Computed values

ZrCuSiP (space group P4/nmm) / HSE / computed band gap 0.00 eV
ordered Hg0.75Zn0.25Se0.25S0.25Te0.5 (space group P3m1), superlattice, 3/3 stacking / GGA-PBEsol / volume 29.2 Å³/atom
ScNbC2 (space group P63/mmc) / PET-OMat-S (machine-learned potential) / bulk modulus 201 GPa
ordered CaSi0.5Ge0.5O3 (space group R-3m), superlattice, 2/2 stacking / GGA-PBEsol / computed band gap 1.96 eV
ordered ReSTe0.5Se0.5 (space group Imm2), superlattice, 1/1 stacking / PET-MAD-S 1.6 (machine-learned potential) / volume 20.1 Å³/atom
Ir4Co3Ni3 (space group P4/mmm), 1 + 1 superlattice / GGA-PBEsol / volume 11.9 Å³/atom
Zr2TaBi (space group P4/mmm) / PET-MAD-S 1.6 (machine-learned potential) / elastic constant C44 48.02 GPa / highest zone-centre vibration of the computed cell 196.8 cm⁻¹ / Poisson's ratio (Hill average) 0.305 / longitudinal speed of sound in a polycrystal 3.939 km/s / transverse speed of sound in a polycrystal 2.086 km/s / elastic Debye temperature 247.3 K
gold indium bismuth antimonide Au3InBiSb (space group Cmme), superlattice, 2/2 stacking / GGA-PBEsol / volume 23.3 Å³/atom
SrCaPd2Ga intermetallic (space group C2), superlattice, 1/1 stacking / GAM (remark: doubtful: it includes the strain energy of another functional's geometry) / energy of formation -0.45 eV/atom
NiAs-type BaO (space group P63/mmc) / DFT-LDA / bulk modulus 84 GPa; vs measured: BaO (rock salt, Fm-3m): bulk modulus 72 GPa (280 K, adiabatic, Hill average of single-crystal constants, ultrasonic pulse)
Hf2Ni3CuGa2 intermetallic (space group P3m1) / GGA-PBEsol / energy of formation -0.56 eV/atom
yttrium scandium gallium carbide Y2ScGaC (space group P4/mmm) / r²SCAN / energy of formation -0.69 eV/atom
CdZn5Se3S3 (space group R3), 1 + 1 superlattice / GGA-PBEsol / hole mass (harmonic mean over directions) 0.300 m_e
cerium tin oxide CeSnO4 (space group P4/mmm), superlattice, 1/1 stacking / MACE-MPA-0 (machine-learned potential) / volume 12.6 Å³/atom
copper aluminum telluride CuAlTe2 (space group I-42d) / r²SCAN / computed band gap 1.66 eV; vs measured: band gap 2.06 eV
Hf3Zr3PtPd (space group R-3), 2 + 2 superlattice / r²SCAN / volume 20.0 Å³/atom